First-principles data

crystal & space group & case & measured & method & result \\
\hline
TaKO$_{3}$ & R-3 & - & TaKO3 (perovskite, Pm-3m): density = 6.97 g/cm³ & DFT (PBE) & theoretical density 5.644 g cm⁻³; mean NN distance 2.095 Å; cell length a 5.494 Å; length of lattice vector c 18.10 Å; mean distance between the potassium site and the 6 closest atoms 2.770 Å \\
LiSbTe$_{2}$ & Fd-3m & - & - & DFT (PBEsol) & theoretical density 5.828 g cm⁻³; mean NN distance 2.993 Å; cell length a 12.05 Å \\
SbBN2 & R3 & - & - & PBE+D3(BJ) & theoretical density 4.329 g cm⁻³; mean NN distance 1.609 Å; cell length a 4.810 Å; length of lattice vector c 27.67 Å; mean distance between the antimony site and the 3 closest atoms 2.056 Å \\
AgCo & P3m1 & - & - & DFT (PBEsol) & theoretical density 10.14 g cm⁻³; mean NN distance 2.522 Å; cell length a 2.679 Å; length of lattice vector c 8.793 Å; mean distance between the silver site and the 12 closest atoms 2.756 Å \\
AlGaInP$_{3}$ & Cm & - & - & DFT (PBEsol) & theoretical density 3.859 g cm⁻³; mean NN distance 2.385 Å; cell length a 13.11 Å; b-axis length 3.948 Å; length of lattice vector c 5.599 Å; conventional unit-cell parameter β 115.3 ° \\
CdY$_{2}$S$_{4}$ thiospinel & - & (001) in-plane biaxial strain of +0.5% & unstrained CdY2S4 (spinel, Fd-3m): density = 3.94 g/cm³ (X-ray density) & r2SCAN meta-GGA & theoretical density 3.891 g cm⁻³; mean NN distance 2.620 Å; shortest Cd–neighbor distance in the first coordination shell 2.574 Å; maximum distance from Cd to its first-shell neighbors 2.574 Å; lattice strain perpendicular to the (001) planes -0.637 % \\
WTaSSe$_{3}$ & P3m1 & - & - & PBE+D3(BJ) & theoretical density 8.795 g cm⁻³; mean NN distance 2.524 Å; cell length a 3.319 Å; length of lattice vector c 12.54 Å; mean distance between the tantalum site and the 6 closest atoms 2.574 Å \\
TaCrN$_{2}$ & P4/mmm & AFM, alternating (100) planes & - & DFT (PBE) & theoretical density 10.85 g cm⁻³; mean NN distance 2.136 Å \\
Zr$_{3}$TaC$_{2}$Ge$_{2}$ & Cmm2 & - & - & r2SCAN meta-GGA & theoretical density 6.388 g cm⁻³; mean NN distance 2.205 Å; cell length a 7.132 Å; b-axis length 7.151 Å; length of lattice vector c 6.361 Å; mean distance between the tantalum site and the 4 closest atoms 2.325 Å \\
TiO$_{2}$ & P6$_{2}$22 & - & TiO2 (α): density = 4.14 g/cm³ & DFT (PBEsol) & theoretical density 2.243 g cm⁻³; mean NN distance 1.808 Å; cell length a 5.713 Å; length of lattice vector c 6.275 Å; mean distance between the titanium site and the 4 closest atoms 1.808 Å \\
InBi$_{2}$SbSe$_{6}$ & R3m & - & - & PBE+D3(BJ) & theoretical density 6.980 g cm⁻³; mean NN distance 2.833 Å; cell length a 4.071 Å; length of lattice vector c 56.11 Å; mean distance between the Se site and its first-shell neighbors 2.906 Å \\
YAl2Si2 & P-3m1 & - & a = 4.195, c = 6.581 Å (powder, X-ray diffraction) & r2SCAN meta-GGA & theoretical density 3.307 g cm⁻³; mean NN distance 2.590 Å; cell length a 4.180 Å; length of lattice vector c 6.604 Å; mean distance between the yttrium site and the 6 closest atoms 2.969 Å \\